Task: estimate the DFT (PBEsol) result for ordered CoGe0.4Si0.6 (P4/mmm, tetragonal) (under 2 GPa).
Answer: net moment 0.26 μB per atom

Task: estimate the revTPSS result for Ge3Si7 (Imm2) (+1.5% biaxial strain in the (001) plane) (remark: doubtful: the gap is so narrow that the bands may be inverted).
Answer: mean electron mass 0.26 electron masses

Task: estimate the MACE-MPA-0 (machine-learned potential) result for BaSnS3 (Imma, orthorhombic).
Answer: volume 25.9 Å³ per atom

Q: What does PBE+D4 give for ordered InP0.5Sb0.5 (P-4m2, tetragonal)?
A: The energy of formation is -0.08 eV per atom.

Q: What does HSEsol give for a sheet of Ge2PBr (-1% biaxial strain in its plane)?
A: The calculated smallest direct gap is 1.729 eV.

Task: estimate the DFT (PBEsol) result for rhombohedral antimony (biaxial ε∥ = +2%, (0001) plane).
Answer: lattice constant a 4.413 Å, lattice constant c 10.82 Å, density 6.651 g/cm³, mean distance to the nearest neighbour 2.957 Å, shortest distance from Sb to its first shell of neighbours 2.957 Å and longest distance from Sb to its first shell of neighbours 3.304 Å
When unstrained Sb (rhombohedral, R-3m) is measured, a = 4.31, c = 11.25 Å. When unstrained Sb (trigonal, R-3m) is measured, the density is 6.691 g/cm³ (single crystal, 298 K).

Task: estimate the PET-OMAD-S (machine-learned potential) result for B2 LaMg (Pm-3m).
Answer: volume 30.0 Å³ per atom
In the lab, LaMg (Pm-3m) shows a volume of 31.05 Å³/atom (diffraction).

Task: estimate the CHGNet 0.3.0 (machine-learned potential) result for Au4In3Sn (Pmm2, orthorhombic) (-2.4% [001] uniaxial strain) (remark: doubtful: it relaxed to a cell whose proportions differ from the given one's by over 8%).
Answer: energy relative to the unstrained cell 0.177 meV/atom and uniaxial stress, positive in tension -0.023 GPa

Q: What does DFT-LDA give for ordered Sn0.125Si0.875C (Pm, monoclinic) (+4.5% [010]/[100] shear strain)?
A: The calculated smallest direct gap is 1.670 eV.

Q: What does DFT (PBE) give for ordered GaP0.75As0.25 (Amm2, orthorhombic) (under 1.5 GPa)?
A: The hole mass (harmonic mean over directions) is 0.172 m_e.

Task: estimate the rev-vdW-DF2 result for Ta2VC3 (Immm, orthorhombic) (biaxial ε∥ = -0.75%, (100) plane).
Answer: density of states within about 0.2 eV of the Fermi level 0.408 states/eV per atom

Task: estimate the DFT (PBEsol) result for TaNb2N3 (P-6m2) (+2.25% biaxial strain in the (0001) plane, other dimensions held).
Answer: mean distance to the nearest neighbour 2.242 Å, shortest distance from Ta to its first shell of neighbours 2.241 Å and longest distance from Ta to its first shell of neighbours 2.241 Å

Q: What does DFT-LDA give for ordered ZnS0.75Se0.25 (P3m1, trigonal) (uniaxially strained by +2% along [0001], zero transverse strain)?
A: The mean distance to the nearest neighbour is 2.324 Å, the shortest distance from Se to its first shell of neighbours is 2.381 Å and the longest distance from Se to its first shell of neighbours is 2.439 Å.

Task: estimate the DFT (PBEsol) result for YBi2O4Cl (P4/mmm).
Answer: mean electron mass 0.25 electron masses

Task: estimate the DFT (PBE) result for KTi2CP (P4mm, tetragonal) (biaxial ε∥ = -0.75%, (110) plane) (remark: doubtful).
Answer: density of states within about 0.2 eV of the Fermi level 0.302 states/eV per atom

Task: estimate the DFT (PBE) result for ordered Hf0.5Ti0.5S2 (P-4m2, tetragonal) (under 4 GPa).
Answer: lattice constant a 4.261 Å, lattice constant c 6.187 Å, density 5.241 g/cm³, mean distance to the nearest neighbour 2.466 Å, shortest distance from Hf to its first shell of neighbours 2.496 Å and longest distance from Hf to its first shell of neighbours 2.496 Å

Q: What does r2SCAN meta-GGA give for Ga4Al2PAs5 (Cm, monoclinic) (+3% biaxial strain in (100), no Poisson relaxation)?
A: The mean electron mass is 0.08 electron masses.

Q: What does revTPSS give for 4H-silicon carbide (P63mc, hexagonal) (P63mc configuration 1 prior to optimization)?
A: The energy relative to the zinc blende structure is -1.00 meV/atom.

Task: estimate the MACE-MPA-0 (machine-learned potential) result for SrCaTi2O6 (I-42m, tetragonal) (biaxial ε∥ = -0.8%, (001) plane).
Answer: energy relative to the unstrained cell 1.403 meV/atom and mean in-plane stress, positive in tension -2.393 GPa

Q: What does DFT (PBEsol) give for NaTl-type lithium aluminide (biaxial ε∥ = -1%, (111) plane)?
A: The lowest optical phonon at the zone centre (negative if imaginary) is 272.0 cm⁻¹.

Task: estimate the DFT (PBEsol) result for Ta3CN2 (Imm2, orthorhombic).
Answer: density of states within about 0.4 eV of the Fermi level 0.229 states/eV per atom

Task: estimate the DFT (PBEsol) result for Li2BiNbO6 (R3, rhombohedral).
Answer: volume 11.0 Å³ per atom

Q: What does DFT (PBE) give for AlCo (R-3m, rhombohedral)?
A: The net moment is 0.36 μB per atom.

Q: What does DFT (PBEsol) give for Hf3AuZn2 (P-3m1) (+2% uniaxial strain along [0001])?
A: The lattice constant a is 4.629 Å, the lattice constant c is 5.838 Å, the density is 13.23 g/cm³, the mean distance to the nearest neighbour is 2.840 Å, the shortest distance from Au to its first shell of neighbours is 2.858 Å and the longest distance from Au to its first shell of neighbours is 2.919 Å.

Task: estimate the DFT-LDA result for SbTaC2 (P3m1, trigonal).
Answer: volume 16.8 Å³ per atom

Task: estimate the DFT (PBE) result for Ta3S4 (C2/m, monoclinic) (-2% [100] uniaxial strain).
Answer: volume 17.4 Å³ per atom

Task: estimate the PET-OMat-S (machine-learned potential) result for Ga2Al3Sb2As3 (Cm, monoclinic).
Answer: energy of formation -0.30 eV per atom

Task: estimate the PET-OMat-S (machine-learned potential) result for YbC6 (P63/mmc, hexagonal) (biaxial ε∥ = -0.75%, (0001) plane).
Answer: lowest optical phonon at the zone centre (negative if imaginary) 43.38 cm⁻¹

Q: What does DFT-LDA give for InN (indium(III) nitride) (F-43m, cubic)?
A: The volume is 15.4 Å³ per atom.
In experiments on InN (P63mc), the volume is 15.39 Å³/atom (diffraction).

Q: What does revPBE give for ZrTi2NiSi4 (Pm)?
A: The density of states within about 0.2 eV of the Fermi level is 0.624 states/eV per atom.

Task: estimate the r2SCAN meta-GGA result for InGa2BN4 (P3m1) (at 12 GPa).
Answer: volume 10.4 Å³ per atom

Q: What does WC give for PtFe (R-3m, rhombohedral) (remark: not the ground state)?
A: The density of states within about 0.4 eV of the Fermi level is 1.222 states/eV per atom and the largest spin moment on one atom is 2.470 μB.
Measurements on PtFe (P4/mmm) find an ordered moment of 2.8 μB (for Fe).